DFT results

With r2SCAN meta-GGA, we obtain for 2H-Au a mean Fermi velocity of 13.54 10⁵ m/s.

With r2SCAN meta-GGA, we obtain for a (001) slab of pyrite-type PdAs₂ (9.1 Å slab) a calculated band gap of 0.0 eV.

With DFT (PBEsol), we obtain for a neutral Si vacancy (next to 3 Co, 1 Ni and 6 Si) in Co2NiSi6 (P-3m1) (36-atom cell, from the pure elements) a formation energy of 2.5 eV.

Calculations on Hf_Nb (site 1 of 2) in NaLiNb₂O₆ (sodium lithium niobium oxide) (R3, #146) (1 out of 8) with WC yield a calculated widest gap near the Fermi level of 3.075 eV and a calculated gap between filled and empty levels of 0.000 eV.

Calculations on In₂Ga₂AlSb₅ (indium gallium aluminum antimonide) (C222₁, #20) with r2SCAN meta-GGA yield a formation energy of -0.2 eV/atom.

Calculations on a (112̄0) slab of CuPt-ordered In₀.₅Ga₀.₅Sb (R3m, #160) (6.8 Å slab) with DFT (PBE) yield a calculated smallest direct gap of 0.467 eV. Experimentally, bulk In0.5Ga0.5Sb (alloy, F-43m) has a band gap of 0.34 eV.

Calculations on a (101̄0) slab of V₂N₃ (vanadium nitride) (P3̄m1, #164) (4.8 Å slab) with DFT (PBEsol) yield a work function of 3.9 eV.

With DFT-LDA, we obtain for a sheet of VReSe2S2 a calculated band gap of 1.2 eV.

Calculations on a (101̄0) slab of hexagonal Laves phase Os₂Zr (4.5 Å slab) with PET-OMat-S (machine-learned potential) yield a surface energy of 2.5 J/m2.

Calculations on Cu_Co in FeCoPtNi intermetallic (Pmmm, #47) (25% Cu doping) with DFT (PBEsol) yield a density of states within about 0.4 eV of the Fermi level of 0.815 states/eV per atom, a spin polarisation near the Fermi level of -41.84 %, a net spin moment of the cell of 20.68 μB and a largest spin moment on one atom of 2.882 μB.

Calculations on a (112̄0) slab of BaZrO₂ (barium zirconium oxide) (R3m, #160) (7.5 Å slab) with DFT (PBE) yield a work function of 2.3 eV.

Calculations on a sheet of Ge2CO2 (I-4m2) (2 layers) with PBE+D3(BJ) yield a calculated band gap of 1.6 eV.

With r²SCAN+D3(BJ), we obtain for ZnCdCl₂Br₂ (Cm, #8) an electron effective mass of 0.33 m_e.

With HSE06@PBE, we obtain for a (100) slab of LiP₅ (lithium phosphide) (Pna2₁, #33) (15.7 Å slab) a calculated smallest direct gap of 1.551 eV.

With MEAM (force field), we obtain for a (010) slab of MnFe₃ intermetallic (Cmmm, #65) (7.9 Å slab) a surface energy of 2.1 J/m2.

Calculations on low cristobalite (SiO₂) with non-SCC DFTB (tight binding) yield a volume of 14 Å³/atom. When it is measured, the volume is 14.27 Å³/atom (diffraction).

With r2SCAN meta-GGA, we obtain for P_S in LiScS₂ (lithium scandium sulfide) (R3̄m, #166) (1 out of 26) (remark: doubtful) a net spin moment of the cell of 1 μB and a largest spin moment on one atom of 0.392 μB.

With r2SCAN meta-GGA, we obtain for a (110)-oriented film of TiTaSi₄ (titanium tantalum silicide) (thickness ≈ 8 Å, indices referred to the ordered cell, Ge substituted for the outermost Si) a work function of 4.2 eV.

Calculations on a (110)-oriented film of AlRu intermetallic (approximately 8 Å thick, with Ga on the outermost Al sites) with DFT (PBEsol) yield a density of states within about 0.2 eV of the Fermi level of 0.929 states/eV per atom.

Calculations on Sr₂TiSnO₆ (strontium titanium tin oxide) (I4/m, #87) with PET-OMat-S+D3(BJ) (machine-learned potential) yield a volume of 13 Å³/atom.

With HSE06+D3(BJ), we obtain for ordered Mg₀.₅Zn₀.₅Se (R3m, #160) a calculated widest gap near the Fermi level of 2.767 eV and a calculated gap between filled and empty levels of 2.767 eV.

With DFT (PBEsol), we obtain for a (112̄0) slab of NiCoGe₂Si₂ (R3̄m, #166) (7.7 Å slab) a calculated band gap of 0.0 eV.

With PBE+D3(BJ), we obtain for a nanosheet of SnSSe (P2₁/m, #11) (2-layer) an electron affinity of 5.2 eV.

With HSE06@PBE, we obtain for a (0001)-oriented film of Si₃N₄ (approximately 7 Å thick, with Sb on the outermost N sites) an electron affinity of 3.4 eV.